First-principles data

DFT-PBEsol predicts that orthorhombic Y4CoCuS2 (Amm2) (+1.5% biaxial strain parallel to (001)) has a density of electronic states g(E) within roughly 0.2 eV on either side of the Fermi level of 0.617 states/eV per atom, an energy difference ΔE with respect to the unstrained lattice of 5.082 meV/atom and a mean in-plane normal stress in the tension-positive convention of 2.701 GPa. Experiment gives CaTiO3 (Pnma) a shear modulus of 104 GPa (perovskite, isotropic aggregate value), a Poisson's ratio of 0.25 (perovskite), a longitudinal speed of sound of 8.84 km/s (perovskite, isotropic aggregate value) and a transverse speed of sound of 5.07 km/s (orthorhombic, polycrystal). DFT-PBEsol predicts that orthorhombic CaTiO3 (Pnma) has a GH of 108.3 GPa, a VRH Young's modulus of 272.2 GPa, a νH of 0.256, a longitudinal acoustic velocity (polycrystalline average) of 8.980 km/s and a transverse wave speed cT in a polycrystalline solid of 5.140 km/s. In the lab, unstrained Al4SiC4 (hexagonal wurtzite-type Al4SiC4, P63mc) shows a band gap of 2.5 eV (phase modulated spectroscopic ellipsometry). MS2 predicts that α-Al4SiC4 (-3% biaxial strain parallel to (0001)) has a calculated band-gap energy of 1.21 eV. DFT-PBEsol predicts that In5As3S3 (Pmm2) has a formation enthalpy of -0.32 eV per atom. DFT (r2SCAN) predicts that monoclinic HfZr2PdNi3Sb4 (Pm) has a volume per atom of 19.3 Å3/atom. PET-OMAD-S (machine-learned potential) predicts that orthorhombic AgCuZnSnTe4 (Aem2) has a formation enthalpy of -0.13 eV per atom. MACE-MPA-0 (machine-learned potential) predicts that tetragonal Cd2SiO4 (I4/mmm) has a C44 of 71.07 GPa, a νH of 0.313, a longitudinal acoustic velocity (polycrystalline average) of 6.125 km/s, a transverse wave speed cT in a polycrystalline solid of 3.195 km/s and a Debye temperature ΘD from the average sound velocity of 480.7 K. Measurements on NbPd3 (I4/mmm) find a volume of 14.90 Å³/atom (diffraction). SCAN gives D022 NbPd3 (I4/mmm) a volume per atom of 15.1 Å3/atom. hybrid DFT (HSE06) gives PbGe2Si5 (Pmm2) an onset of the high-absorption region (α ≥ 10/μm) of 2.127 eV, a R(589 nm) of 40.80 %, a refractive index n (λ = 589 nm) of 4.492, an extinction coefficient κ (λ = 589 nm) of 0.439, a refractive index n (λ = 193 nm) of 1.096 and an extinction coefficient κ (λ = 193 nm) of 2.914. BEEF-vdW gives tetragonal Hf2MnPt9 (P4/mmm) a volume per atom of 16.2 Å3/atom. DFT (r2SCAN) predicts that cubic BaMoS3 (Pm-3m) has a volume per atom of 22.0 Å3/atom. HSE06+D3 gives monoclinic C4H10N4O2 (P21/c) (sheared by +1.8% between the [010] and [001] axes) a nearest-neighbor distance averaged over all atoms of 1.085 angstrom, a minimum first-shell distance around H of 0.991 angstrom and a maximum distance from H to its first-shell neighbors of 1.094 angstrom. DFT-PBEsol gives orthorhombic WCrPd6 (Pmm2) (at the lattice parameters of WCrNi6) a density of electronic states g(E) within roughly 0.4 eV on either side of the Fermi level of 0.663 states/eV per atom and a largest on-site spin moment of 1.516 μB. DFT (LDA) predicts that monoclinic HfW3C2N2 (C2/m) (remark: doubtful: it includes the strain energy of another functional's geometry) has a formation enthalpy of -0.70 eV per atom. PET-OMAD-S (machine-learned potential) predicts that orthorhombic Hf3TiN2 (Amm2) (+0.5% biaxial strain parallel to (001)) has an energy difference ΔE with respect to the unstrained lattice of 0.692 meV/atom and a mean in-plane normal stress in the tension-positive convention of 1.679 GPa. HSE12s predicts that tetragonal Mg3BN3 (P4/mmm) (+2% biaxial strain parallel to (001)) has a calculated band-gap energy of 1.16 eV.